YPtBi (F-43m) | revPBE | volume: 25.9 Å³/atom
Cs6FeZnCl10 (I-42m) | PET-OMat-S (machine-learned potential) | volume: 36.8 Å³/atom
zinc-blende AlP (F-43m), +3.6% uniaxial strain along [110] | PBE | volume: 21.2 Å³/atom
ScTlF₄ (P4/mmm, no. 123), +2% uniaxial deformation along [001] | PBE | volume: 18.9 Å³/atom
ordered Si₀.₆₂₅Ge₀.₃₇₅ (P-43m, no. 215), (111) plane strained biaxially by -1.2% | GFN1-xTB (tight binding) | volume: 22.5 Å³/atom
In2GaAlO6 (Cm), +2% biaxial strain in the (001) plane | PBE | volume: 12.6 Å³/atom
ordered Si₀.₅Sn₀.₅ (R3m, no. 160) | PBE | volume: 28.2 Å³/atom
FeCoB (Ima2) | PET-OMat-S (machine-learned potential) | volume: 8.9 Å³/atom
NiCoMn₂ (Pmmm, no. 47), at 4 GPa | PBEsol | volume: 10.4 Å³/atom
Au2In (P63/mmc) | PBE | volume: 19.7 Å³/atom
MoV₂S₆ (P4₂/mnm, no. 136), at 5 GPa | PBEsol | volume: 16.5 Å³/atom
ordered Ge₀.₅Sn₀.₅C (P3m1, no. 156) | LDA | volume: 13.1 Å³/atom
zinc-blende ZnS (F-43m), at 4 GPa | r2SCAN | volume: 18.6 Å³/atom [observed: ZnS (F-43m) at ambient pressure: volume = 20.51 Å³/atom (diffraction)]
Ni₂Pt (I4/mmm, no. 139) | PBE | volume: 12.6 Å³/atom
ordered In₀.₇₅Al₀.₂₅N (R3m, no. 160) | PBEsol | volume: 14.2 Å³/atom
ZnGaInO₄ (R3m, no. 160), (0001) plane strained biaxially by -2% | MACE-MPA-0 (machine-learned potential) | volume: 11.9 Å³/atom
Sn₄PbSe₅ (I4/mmm, no. 139), -2.4% uniaxial deformation along [100] | PET-OMAD-S (machine-learned potential) | volume: 26.6 Å³/atom
TiBi₂HgO₆ (P4mm, no. 99), at 2 GPa | PBE+D3(BJ) | volume: 14.8 Å³/atom
NbZrN₂ (R-3m, no. 166) | PET-MAD-S 1.6 (machine-learned potential) | volume: 11.5 Å³/atom
Hg2SnSe2Te (P3m1), at 1.5 GPa | PBE | volume: 26.0 Å³/atom
MoNbS₄ (P-3m1, no. 164), (0001) plane strained biaxially by -0.8% | r2SCAN+D3(BJ) | volume: 18.4 Å³/atom
ordered SnS₀.₆Se₁.₄ (Cm, no. 8), (010) plane strained biaxially by +1.6% | PET-OMat-S+D3(BJ) (machine-learned potential) | volume: 25.5 Å³/atom
alpha-Ga4GeO8 (C2/m) | PBE | volume: 11.4 Å³/atom [observed: volume = 10.84 Å³/atom (diffraction)]
Au₈Ca₃ (Im-3m, no. 229), at 6 GPa | PBEsol | volume: 20.4 Å³/atom